Simulation summary

Crystal & Space group & Case & Theory & Remark & Result & observed \\
\hline
tetragonal La$_2$NiAl$_4$Ge$_2$ & No. 139 & calcium replacing lanthanum (Ca$_{La}$), on 1 of 8 sublattice sites & WC & - & density of states within about 0.4 eV of the Fermi level 0.439 states/eV per atom & - \\
TiVSi4 & C2/m & (001) surface, 21.2 Å film & SevenNet-l3i5 (machine-learned potential) & - & surface energy 1.71 J/m² & - \\
trigonal ZrPtSe$_2$Te$_2$ & No. 164 & neutral hydrogen interstitial (H$_{i}$), 24-atom supercell, referenced to the pure elements & r²SCAN+D3(BJ) & - & defect formation energy 0.90 eV & - \\
rhombohedral WCo(10$\bar{1}$0) surface & No. 166 & d$_{slab}$ = 6.2 Å & MACE-MPA-0 (machine-learned potential) & - & surface energy 2.37 J/m² & - \\
hexagonal Ti$_2$NiAl$_3$(10$\bar{1}$0) surface & No. 194 & d$_{slab}$ = 4.4 Å & r²SCAN+SOC & doubtful: it includes the strain energy of another functional's geometry & surface energy 1.86 J/m² & - \\
orthorhombic IrPTe(010) surface & No. 29 & d$_{slab}$ = 6.1 Å & HISS & - & calculated band gap 1.86 eV & - \\
tetragonal Rh$_3$Pt & No. 139 & - & PET-OMat-S (machine-learned potential) & - & shear modulus (Hill average) 128.9 GPa; Young's modulus (Hill average) 329.0 GPa; elastic constant C11 379.4 GPa; elastic constant C12 177.4 GPa; elastic constant C13 179.2 GPa; elastic constant C33 376.1 GPa & - \\
monoclinic NiPdPt$_2$Bi$_4$ & No. 10 & - & PET-OMat-S (machine-learned potential) & - & volume 22.6 Å³ per atom & - \\
rhombohedral Mg$_3$N$_2$(11$\bar{2}$0) surface & No. 167 & d$_{slab}$ = 8.1 Å & sX-LDA & - & calculated band gap 0.89 eV & bulk Mg3N2 (Ia-3): band gap 2.8 eV \\
orthorhombic Ba$_2$Au$_2$Sn & No. 71 & - & HSEsol & - & density of states within about 0.2 eV of the Fermi level 0.247 states/eV per atom & - \\
monoclinic MgCd$_3$SSe$_3$(010) surface & No. 8 & d$_{slab}$ = 4.2 Å & r²SCAN & - & surface energy 0.35 J/m² & - \\
monoclinic KLiZnO$_2$ & No. 12 & - & HSE & - & calculated smallest direct gap 3.898 eV & - \\
tetragonal LiZn$_2$GaSe$_4$ & No. 121 & aluminum replacing gallium (Al$_{Ga}$), on 1 of 4 sublattice sites & HSE & - & calculated widest gap near the Fermi level 2.772 eV; calculated gap between filled and empty levels 2.772 eV & - \\
hexagonal NiCl$_2$ & No. 186 & sheet, 2-layer slab & r²SCAN+rVV10 & - & electron affinity 4.98 eV & - \\
rhombohedral Zn$_6$S$_5$Se & No. 146 & - & GGA-PBEsol & - & volume 19.7 Å³ per atom & - \\
monoclinic Li$_2$Ta$_3$N$_5$(001) surface & No. 12 & d$_{slab}$ = 9.6 Å & GGA-PBEsol & - & density of states within about 0.2 eV of the Fermi level 0.224 states/eV per atom & - \\
tetragonal TaNbWMo(110) surface & No. 99 & d$_{slab}$ = 6.8 Å & HSE & doubtful: it includes the strain energy of another functional's geometry & surface energy 3.15 J/m² & - \\
tetragonal CaNi$_2$SiAs(100) surface & No. 107 & d$_{slab}$ = 7.9 Å & GGA-PBEsol & - & calculated band gap 0.00 eV & - \\
hexagonal Zr$_3$PtNi$_2$Zn$_3$(10$\bar{1}$0) surface & No. 189 & d$_{slab}$ = 18.0 Å & r²SCAN+rVV10 & - & calculated band gap 0.00 eV & - \\
orthorhombic Y$_2$Al & No. 62 & - & BEEF-vdW & - & volume 26.5 Å³ per atom & - \\
MoGeO2 & R-3m & (11-20) surface, 5.6 Å film & GGA-PBEsol & - & density of states within about 0.2 eV of the Fermi level 0.279 states/eV per atom & - \\
In3Se2 & R-3m & (10-11) surface, 3.5 Å film & GGA-PBEsol & doubtful & work function 4.17 eV & - \\
monoclinic K$_2$Na$_3$AuO$_4$ & No. 12 & neutral potassium-site vacancy (V$_{K}$), 30-atom supercell, referenced to the pure elements & r²SCAN+D3(BJ)-ATM & - & defect formation energy 2.64 eV & - \\
monoclinic La$_6$GeTe$_3$S$_2$ & No. 12 & - & GGA-PBEsol & - & volume 29.3 Å³ per atom & - \\
orthorhombic Y$_5$Ir$_2$Sb & No. 69 & neutral iridium antisite on the antimony site (Ir$_{Sb}$), 32-atom supercell, referenced to the pure elements & BEEF-vdW & doubtful: it includes the strain energy of another functional's geometry & defect formation energy 0.64 eV & - \\
monoclinic InSb$_3$Se$_6$(010) surface & No. 11 & d$_{slab}$ = 6.1 Å & DFT-LDA & doubtful: it includes the strain energy of another functional's geometry & surface energy 0.57 J/m² & - \\
La3RhAl3Ge2 & P-62m & - & GGA-PBEsol & - & elastic constant C33 163.3 GPa; elastic constant C44 76.20 GPa; Poisson's ratio (Hill average) 0.253; longitudinal speed of sound in a polycrystal 4.852 km/s; transverse speed of sound in a polycrystal 2.792 km/s; elastic Debye temperature 330.7 K & - \\
tetragonal SrLa$_2$S$_2$F$_4$ & No. 139 & - & r²SCAN & - & volume 18.1 Å³ per atom & - \\
trigonal NaLiZnTe$_2$(11$\bar{2}$0) surface & No. 156 & d$_{slab}$ = 11.0 Å & MS-B86bl & - & ionization potential 4.89 eV & - \\
orthorhombic TlFeBr$_4$(001) surface & No. 52 & d$_{slab}$ = 10.1 Å & HISS & not the ground state & net moment 0.83 μB per atom & - \\
monoclinic AgSn$_2$Bi & No. 11 & - & GGA-PBEsol & - & lattice constant a 4.195 Å; lattice constant b 8.636 Å; lattice constant c 5.848 Å; density 9.193 g/cm³; mean distance to the nearest neighbour 2.965 Å; β of the conventional cell 109.1 ° & - \\
Fe2CoNi3 & Cmmm & (010) surface, 15.7 Å film & r²SCAN+rVV10 & - & net moment 1.67 μB per atom & - \\